Simulation summary

formula & space group & system & method & remark & result & experimental value \\
\hline
orthorhombic Mg$_2$CdZnO$_4$ & #25 & neutral Zn vacancy defect, 32-atom cell, μ$_i$ = μ$_i$(pure element) & r2SCAN+D3(BJ)-ATM & - & defect formation energy 4.61 eV & - \\
monoclinic TaWMoAs$_2$P & #8 & - & DFT-LDA & - & average volume per atom 15.5 Å³ per atom & - \\
tetragonal NaAg$_2$SbS$_4$ & #121 & (100)-oriented surface, film thickness 12.1 Å & PET-OMAD-S (machine-learned potential) & - & surface energy γ 0.31 J/m² & - \\
trigonal PbCdSnTe$_3$ & #156 & - & PET-MAD-S 1.6 (machine-learned potential) & - & average volume per atom 31.8 Å³ per atom & - \\
orthorhombic NiP & #61 & - & WC & - & electronic DOS in a window of about ±0.4 eV centered on the Fermi energy 0.371 states/eV per atom & - \\
orthorhombic InB$_2$AlP$_4$ & #38 & - & PW91 & - & calculated bandgap energy 0.53 eV & - \\
Nb2Rh5Cu2Al5 & P4mm & Sn substituting for Al (site 4 of 5), 20% Sn & r2SCAN meta-GGA & doubtful: the average over energy may be far from the value at the Fermi level itself, and can even change the other way & electronic DOS in a window of about ±0.4 eV centered on the Fermi energy 0.428 states/eV per atom & - \\
W3Se4S2 & - & sheet & r2SCAN meta-GGA & doubtful: the cell and its end members may not have kept one structure & ΔE$_{mix}$ vs. isostructural 2D WS$_2$ and 2D WSe$_2$ -1.616 meV per atom & - \\
zircon-type BNbO$_4$ & - & (110)-oriented surface, film thickness 6.5 Å & DFT-LDA & - & mean NN distance 1.559 Å; geometric slab thickness excluding atomic radii 6.109 Å; minimum distance between any two atoms 1.453 Å & - \\
tetragonal TaNbWC$_3$ & #107 & (110)-oriented surface, film thickness 6.6 Å & DFT-LDA & - & surface energy γ 1.82 J/m² & - \\
monoclinic Sc$_2$GeSiO$_7$ & #8 & - & GGA-PBE & - & calculated bandgap energy 4.35 eV & - \\
orthorhombic Zn$_5$SSe$_2$Te$_2$ & #44 & - & r2SCAN meta-GGA & - & calculated widest DOS gap near the Fermi level E$_F$ 1.551 eV; calculated occupied-unoccupied gap 1.551 eV & - \\
trigonal TiNbAlC & #164 & Mo on the Ti site, 1 of 8 replaced & PET-OMat-S (machine-learned potential) & - & ΔE$_{sub}$ 0.65 eV & - \\
cubic ordered Al$_{0.75}$In$_{0.25}$P & #215 & - & GFN1-xTB (tight binding) & - & arithmetic mean of the Voigt and Reuss shear moduli 29.83 GPa; Hill Young's modulus E$_H$ 78.28 GPa; mixing energy relative to AlP and InP in the F-43m structure -133.0 meV per atom; Poisson's ratio ν$_H$ in the Hill approximation 0.312; Vickers hardness H$_V$ from an empirical formula 4.504 GPa; longitudinal sound velocity v$_l$ (polycrystalline) 6.104 km s⁻¹ & - \\
InGaAl3As5 (100) & Imm2 & slab thickness = 6.1 Å & GGA-PBEsol & - & mean NN distance 2.475 Å; geometric slab thickness excluding atomic radii 4.738 Å; minimum distance between any two atoms 2.442 Å & - \\
orthorhombic ordered W$_{0.25}$Mo$_{0.75}$Se$_2$ & #25 & neutral Se on the Mo site (site 2 of 3), periodic cell with 24 atoms & DFT-LDA & doubtful & total spin magnetic moment of the cell 0.369 μB; max. atomic spin moment m$_s$ 0.061 μB & - \\
D03 Mg$_3$La & - & Nd on the La site, 1 of 8 replaced & PET-OMat-S (machine-learned potential) & - & ΔE$_{sub}$ 0.05 eV & - \\
monoclinic Ag$_2$CuSn & #11 & (010)-oriented surface, film thickness 9.3 Å & PBEsol+D3(BJ) & - & calculated bandgap energy 0.00 eV & - \\
MnNi$_2$Si & - & slab model of the (110) surface, approximately 8 Å thick, with V on the outermost Mn sites & GGA-PBE & - & mean NN distance 2.424 Å; geometric thickness (center to center of the outermost atoms) 6.224 Å; d$_{NN}$ between a substituted site and the rest of the film 2.464 Å & - \\
trigonal ordered In$_{0.5}$Ga$_{0.5}$P & #156 & (11-20)-oriented surface, film thickness 6.1 Å & HSE06@PBE & - & CBM depth below vacuum 4.19 eV & - \\
monoclinic ordered NiGe$_{0.5}$Si$_{0.5}$ & #11 & (010)-oriented surface, film thickness 5.1 Å & GGA-PBE & - & surface energy γ 1.54 J/m² & - \\
B1 YS & - & - & DFT-LDA & - & electronic DOS in a window of about ±0.2 eV centered on the Fermi energy 0.456 states/eV per atom; ⟨v$_F$⟩ 8.716 10⁵ m/s & - \\
tetragonal Sc$_2$AlN$_3$ & #139 & - & GGA-PBEsol & - & average volume per atom 10.4 Å³ per atom & - \\
cubic ordered SnTe$_{0.25}$Se$_{0.75}$ & #221 & - & HSE03 & doubtful: the step to a band edge, which was taken from another method's bands, may not hold here & calculated bandgap energy 0.00 eV & - \\
monoclinic CuP$_2$ & #14 & neutral P on the Cu site, periodic cell with 24 atoms & r2SCAN meta-GGA & - & calculated occupied-unoccupied gap 0.000 eV & - \\
Si2GeN4 & P21/m & - & HSE06@PBE & - & calculated minimum vertical band gap 5.595 eV & - \\
monoclinic HfZr$_2$TiSi$_4$ & #6 & - & TPSS & - & electronic DOS in a window of about ±0.4 eV centered on the Fermi energy 0.341 states/eV per atom & - \\
rhombohedral ScInGaAlO$_6$ & #146 & - & LDA (VWN) & doubtful & m$_h$* (harmonic average over directions) 1.902 mₑ & - \\
hexagonal ordered Hg$_{0.5}$Zn$_{0.5}$S & #186 & Au on the Hg site, 1 of 8 replaced & r2SCAN meta-GGA & - & a-axis length 3.947 Å; cell parameter along the c axis 13.26 Å; ⟨d$_{NN}$⟩ (dopant site, 4-fold coordination) 2.459 Å; ΔV$_{atom}$/V$_{atom}$ -1.051 % & - \\
R8 Ge & R-3 & Si substituting for Ge (site 1 of 2), 1 in 32 & GGA-PBE & - & electronic DOS in a window of about ±0.4 eV centered on the Fermi energy 0.157 states/eV per atom & - \\
rock salt TiN & - & - & PW91 & - & electronic DOS in a window of about ±0.2 eV centered on the Fermi energy 0.409 states/eV per atom; ⟨v$_F$⟩ 7.215 10⁵ m/s & - \\
trigonal Cs$_2$PdC$_2$ & #164 & - & GGA-PBE & - & average volume per atom 30.2 Å³ per atom & volume = 29.02 Å³/atom (diffraction) \\